Calculations on hcp Zn (No. 194) with PBE yield a volume per atom of 13.9 Å³ per atom. Experiment gives Zn (P63/mmc) a volume of 15.21 Å³/atom (diffraction). Calculations on SnGe₂Te₃ (No. 164) (+4.5% strain applied along the [11-20] axis) with PBEsol yield a volume per atom of 28.0 Å³ per atom.